First-principles data

CuMnO2 in P-1, no. 2 (biaxially strained by +2.4% in the (100) plane) was studied in TPSS, where its largest atomic spin magnetic moment equals 3.501 Bohr magnetons. Measurements on unstrained CuMnO2 (triclinic, magnetically ordered, P-1) find an ordered moment of 3.05 μB (powder, for Mn, earlier neutron diffraction).

Within DFT (PBEsol), HfNbSi2C4 in P3m1 (-0.75% uniaxial strain along [0001]) is found to have a D(E) averaged from about 0.4 eV below to about 0.4 eV above E_F of 0.265 states/eV per atom, a strain energy per atom of 0.598 meV/atom and a uniaxial stress σ (positive in tension) of -1.683 GPa.

Al3As2Sb in I-4m2 was studied in PBE+D3(BJ), where its theoretical E_g (direct) equals 1.244 eV.

Within r2SCAN meta-GGA, B1 carborundum is found to have a D(E) averaged from about 0.2 eV below to about 0.2 eV above E_F of 0.098 states/eV per atom and a total-energy difference E − E_R3m of 823.4 meV/atom.